Calculated properties

Formula; Space group; System; measured; Functional; Remark; Result
osmium(IV) chloride; Cmmm; +2% (001) biaxial strain, out-of-plane dimension fixed; -; rev-vdW-DF2; -; computed VBM–CBM gap 0.33 eV
C6H10Cl4N4Pt; P-1; at a pressure of 1.5 GPa; -; HSE06+D3; -; computed VBM–CBM gap 3.87 eV
C7H10O5; P21; -; volume = 9.03 Å³/atom (100 K, diffraction); PET-OMAD-S+D3(BJ) (machine-learned potential); -; volume per atom 8.7 Å3/atom
Ni4IrCu2; C2/m; -; -; r2SCAN; -; average of the 12 shortest interatomic distances from the Ir site 2.536 Å
CoNiInSb; Pmma; +3% biaxial strain parallel to (100); -; PBEsol; -; "longest Ni bond length in the first coordination shell 2.658 Å; (100) out-of-plane strain -2.638 %"
PdPt3Si4; P-1; uniaxial [100] strain of -4.5%; -; rSCAN; -; DOS within ~0.4 eV of E_F 0.243 states/eV per atom
Cu2ZnGeS4; P-42m; -; Cu2ZnGeS4 (I-42m): Debye temperature = 340 K (polycrystal, from elastic constants, from ultrasonic pulse-echo speeds of sound); PET-OMAD-S (machine-learned potential); -; "C44 47.80 GPa; Hill-averaged Poisson ratio 0.321; v_L (polycrystal) 5.314 km/s; aggregate shear-wave velocity V_S 2.726 km/s; Debye temperature from elastic constants 345.8 K"
Hg8Ag; I4/mmm; -; -; PET-OMAD-S (machine-learned potential); doubtful: it relaxed to a cell whose proportions differ from the given one's by over 8%; volume per atom 21.8 Å3/atom
hafnium zirconate; I41/a; +1% (001) biaxial strain, out-of-plane dimension fixed; -; MACE-MPA-0 (machine-learned potential); -; "total energy per atom referenced to zero strain 3.978 meV atom⁻¹; direction-averaged in-plane stress σ_ip (positive for tension) 5.419 GPa"
CaLaCu2Si4; Amm2; -; -; r2SCAN; -; E_f -0.53 eV per atom
LaCoAl4; Cmcm; -; -; WC; doubtful: it includes the strain energy of another functional's geometry; E_f -0.48 eV per atom
TiWCo9Cu; R3m; -; -; PBEsol; -; "DOS within ~0.4 eV of E_F 1.095 states/eV per atom; spin polarization P close to the Fermi level -45.88 %; largest atomic spin magnetic moment 1.350 μ_B"
NbRu3O8; C2/m; at a pressure of 5 GPa; -; PBEsol; -; DOS within ~0.4 eV of E_F 0.694 states/eV per atom
Ag15P4S16Cl3; I-43d; +3% biaxial strain parallel to (110); unstrained Ag15P4S16Cl3 (I-43d): volume = 21.49 Å³/atom (diffraction); r2SCAN; doubtful: the cells may differ in a second way, such as a distortion that only some of them made, so their differences needn't come from the stated change; volume per atom 22.0 Å3/atom
La2AgPb; Fm-3m; -; -; PBEsol; -; "C44 22.38 GPa; Hill-averaged Poisson ratio 0.384; v_L (polycrystal) 2.972 km/s; aggregate shear-wave velocity V_S 1.290 km/s; Debye temperature from elastic constants 141.4 K"
CsCl-type calcium monotelluride; -; at a pressure of 0.5 GPa; CaTe (Fm-3m) at ambient pressure: optical gap = 4.1 eV; HSE06; -; computed VBM–CBM gap 0.38 eV